rhombohedral lanthanum aluminate (No. 167), +1.2% strain applied along the [1-100] axis / DFT-HSE06 / computed minimum direct band gap: 5.116 eV; vs experiment: unstrained LaAlO3 (R-3c): band gap = 5.6 eV (single crystal, optical measurement)
ZrRuIrAl (F-43m) / r2SCAN+rVV10 / computed minimum direct band gap: 0.331 eV
BaHfTe3 (No. 167) / SCAN+rVV10 / computed minimum direct band gap: 0.152 eV
ZnMoO4 (zinc molybdate) (No. 88), pressure: 4 GPa / DFT-HSE06 / computed minimum direct band gap: 3.388 eV; vs experiment: ZnMoO4 (wolframite, P2/c) at ambient pressure: band gap = 3.22 eV
SeTe2 (No. 160), +2.4% biaxial strain in (0001), no Poisson relaxation / evGW@r2SCAN / computed minimum direct band gap: 0.900 eV
cubic inverse perovskite Ca3GeO, pressure: 8 GPa / DFT-HSE06 / computed minimum direct band gap: 0.365 eV; vs experiment: Ca3GeO (Imma): optical gap = 0.8 eV (from a Tauc plot for a direct gap, at room temperature, by diffuse reflectance, on a pressed powder)
AgGaSe2 (P-4m2) / DFT-r2SCAN / computed minimum direct band gap: 0.353 eV; vs experiment: AgGaSe2 (I-42d): band gap = 1.83 eV (direct)
Ag4S5Se3Si2Zn2 (No. 1) / GW (G0W0 from r2SCAN) / computed minimum direct band gap: 2.652 eV
O3Sr2Zn (No. 62) / PBE0 / computed minimum direct band gap: 5.025 eV
Au2S4SiZn (No. 121) / RS-DDH / computed minimum direct band gap: 1.296 eV
CaCs2F6Mg (No. 225) / PBE0-1/3 / computed minimum direct band gap: 11.15 eV
1T-tin diselenide, +1.5% strain applied along the [11-20] axis / revM11 / computed minimum direct band gap: 5.859 eV; vs experiment: unstrained SnSe2 (CdI2 type, P-3m1): smallest direct gap = 1.97 eV (single crystal, 77 K, allowed direct transitions, optical absorption edge)
CdGa4Sb4Te (No. 160) / M06-SX / computed minimum direct band gap: 0.787 eV; vs experiment: CdGa4Sb4Te (alloy, F-43m): band gap = 0.8 eV (300 K, handbook value)
β-gallium(II) sulfide (No. 194), -2.25% strain applied along the [0001] axis / HSE06+D3(BJ) / computed minimum direct band gap: 2.576 eV; vs experiment: unstrained GaS (hexagonal, P63/mmc): smallest direct gap = 3.05 eV
AsGa4P3 (No. 38) / DFT-HSE06 / computed minimum direct band gap: 2.151 eV
4H-ZnS (P63mc), at 2.5 GPa / DD-RSH-CAM / computed minimum direct band gap: 4.072 eV; vs experiment: ZnS (4H, P63mc) at ambient pressure: band gap = 3.85 eV
TiIrAs (F-43m), on the lattice of TiCoAs / B1WC / computed minimum direct band gap: 2.970 eV
MgSe3Zn2 (No. 119) / DFT-r2SCAN / computed minimum direct band gap: 2.255 eV
Na2CdS2 (P3m1) / DD-RSH-CAM / computed minimum direct band gap: 2.545 eV
double perovskite tricalcium tungstate, shear strain of +2.25% between the [100] and [010] directions / DFT-HSE06 / computed minimum direct band gap: 4.903 eV
GaIn4P2As3 (Imm2), +3% biaxial strain in the (001) plane, other dimensions held / HISS / computed minimum direct band gap: 0.905 eV / strain energy Es: 21.56 meV/atom / mean in-plane stress σ∥ (positive = tensile): 4.199 GPa
wurtzite indium phosphide, shear strain of +1.5% between the [11-20] and [0001] directions / DD-PBE0 / computed minimum direct band gap: 1.228 eV; vs experiment: InP (P63mc): band gap = 1.42 eV (nanostructure, 300 K, photoluminescence)
NaScTe2 (No. 166) / DD-r2SCANH / computed minimum direct band gap: 2.187 eV
AlBN2 (No. 31), pressure: 16 GPa / DFT-HSE06 / computed minimum direct band gap: 6.199 eV